Simulation summary

crystal; symmetry; case; experiment; method; remark; workfunction [eV]
ZrBr (zirconium monobromide); R-3m; atomically thin sheet, 2 ML; -; rev-vdW-DF2; doubtful; 3.72
Sn2Si2S2TeSe5; -; atomically thin sheet; -; DFT-PBE; doubtful; 5.32
C (carbon); Fmmm; atomically thin sheet, 2 ML; C (graphene, P63/mmc): work function 4.34 eV (monolayer, film); rVV10; -; 4.33
rock-salt HfN; Fm-3m; (001) surface, 11.3 Å film; HfN (Fm-3m): work function 3.7 eV; DFT-PBE; -; 2.24
LiZn; -; (111)-cut slab, ca. 11 Å thick, outermost lithium exchanged for copper; -; PBEsol+D3(BJ); -; 4.39
CrFeNiCu; P4mm; (110) surface, 3.4 Å film; -; DFT-PBEsol; -; 4.65
3R-tantalum(IV) sulfide; -; atomically thin sheet, 3 ML; TaS2 (P63/mmc): work function 5.6 eV; PBE+D3(BJ); -; 5.95
MnP-type platinum silicide(100) surface; -; t_film = 5.7 Å; PtSi (Pnma): work function 4.97 eV; DFT-PBE; -; 5.06